Computed values

compound & symmetry & case & method & remark & result & measured \\
\hline
CdTiN2 & P3m1 & - & HSE06 hybrid DFT & - & theoretical band-gap energy 1.7 eV & - \\
Co$_2$Rh$_3$Pt$_2$ & C2/m, no. 12 & - & PET-OMat-S (machine-learned potential) & - & formation energy from the elements 0.0 eV/atom & - \\
Cu$_3$ClI$_2$ & Imm2, no. 44 & - & PBEsol+D3(BJ) & without LO-TO splitting & maximum zone-center phonon frequency (no LO-TO splitting) 260 cm^-1 & - \\
Ga$_2$Se$_2$Te & I4$_1$md, no. 109 & +1% (100) biaxial strain & MACE-MPA-0 (machine-learned potential) & - & V/N 30 A^3/atom & unstrained Ga2Se2Te (I41md): volume = 28.26 Å³/atom (diffraction) \\